Simulation summary

At the PBEsol level, Ta7W in C2/m, monoclinic shows an atomic volume of 17.4 Å³/atom.
At the PBEsol level, Fe2InO6Ta in R3, rhombohedral shows an atomic volume of 11.2 Å³/atom.
At the PBEsol level, CoFeMnNi in I-4m2, tetragonal (at 6 GPa) shows an atomic volume of 10.1 Å³/atom.
According to PET-OMat-S (machine-learned potential), Cs2F6LiN in Fm-3m, cubic (at 6 GPa) has an atomic volume of 13.9 Å³/atom.
At the MACE-MPA-0 (machine-learned potential) level, CeCuHf2N4 in Cmcm, orthorhombic (+2.4% biaxial strain in the (001) plane) shows an atomic volume of 12.6 Å³/atom.
At the HSE06 level, PdTa3 in Cmmm, orthorhombic (at 8 GPa) shows an atomic volume of 16.5 Å³/atom.
At the BLYP level, Ga4BPAs4 in Imm2 (+2% biaxial strain in the (100) plane) shows an atomic volume of 23.3 Å³/atom.
Experiment gives unstrained LuTaO4 (P2/c) a volume of 11.92 Å³/atom (diffraction). At the PET-MAD-S 1.6 (machine-learned potential) level, M'-LuTaO4 in P2/c (-1% biaxial strain in the (100) plane) shows an atomic volume of 11.6 Å³/atom.
When CrSn2 (Fddd) is measured, the volume is 19.60 Å³/atom (diffraction). According to SevenNet-0 (machine-learned potential), CrSn2 in P6222, hexagonal has an atomic volume of 22.1 Å³/atom.
At the r²SCAN level, Al2GaN4Sc in Cmmm, orthorhombic (at 6 GPa) shows an atomic volume of 9.2 Å³/atom.
According to PBEsol, AgBi2PbTe4 in P2/m, monoclinic (at 2 GPa) has an atomic volume of 29.5 Å³/atom.
At the HSE06 level, Al3Ga3Ir2Rh4 in Pmmm, orthorhombic (+2.4% uniaxial strain along [100]) shows an atomic volume of 13.4 Å³/atom.
According to vdW-DF, Pd4Sc3Zn2 in C2/m, monoclinic has an atomic volume of 18.0 Å³/atom.
According to r²SCAN, CaLuMg6 in P-6m2, hexagonal has an atomic volume of 25.3 Å³/atom.
In experiments on unstrained HfO4Si (I41/amd), the volume is 10.73 Å³/atom (diffraction). According to AM05, zircon-type HfO4Si (+1% uniaxial strain along [001]) has an atomic volume of 10.8 Å³/atom.
Experimentally, BO5PSr (P3221) has a volume of 11.54 Å³/atom (diffraction). At the MACE-MPA-0 (machine-learned potential) level, stillwellite-type BO5PSr shows an atomic volume of 12.0 Å³/atom.